r2SCAN meta-GGA run on Ca2NH in Fd-3m, (100) surface finished: surface energy γ = 0.67 J/m²
HSE06+D3 run on Bi2Si3O9 in P6_3/m finished: atomic volume = 13.4 A^3/atom
r2SCAN meta-GGA run on ZrNi4Zn intermetallic in F-43m finished: bulk modulus B = 188 GPa
r2SCAN meta-GGA run on Sr2Pt2In intermetallic in C2/c finished: atomic volume = 25.2 A^3/atom [measured: volume = 24.86 Å³/atom (diffraction)]
r2SCAN meta-GGA run on Hf2Mn3Ge in P63/mmc finished: net magnetic moment μ = 0.00 Bohr magnetons per atom
HSE06 hybrid DFT run on calcium indium niobium oxide (Ca10InNb5O24) in P-1 finished: computed E_g = 4.73 eV
r2SCAN meta-GGA run on Li2BaPt intermetallic in Pmmn finished: net magnetic moment μ = 0.00 Bohr magnetons per atom
r²SCAN+rVV10 run on ScZrBi in I4/mmm finished: formation energy from the elements = -0.60 eV/atom
r2SCAN meta-GGA run on copper magnesium oxide (CuMg3O4) in Pm-3m finished: largest local moment = 0.39 Bohr magnetons, saturation magnetization = 0.00 T, E(lowest non-FM order) − E(FM) = -8 meV per magnetic atom
r²SCAN+rVV10 run on neodymium diantimonide(112) surface in Cmce finished: surface energy γ = 0.83 J/m²
r²SCAN+rVV10 run on ZrMnAl intermetallic in Amm2 (remark: the magnetic order is undecided) finished: largest local moment = 3.44 Bohr magnetons, saturation magnetization = 0.26 T, abs(P(E_F)) = 0.00 %, E(lowest non-FM order) − E(FM) = -13 meV per magnetic atom
DFT (PBEsol) run on Sc2Ni12P7 in P-6 finished: elastic shear modulus = 75 GPa, modulus of elasticity = 201 GPa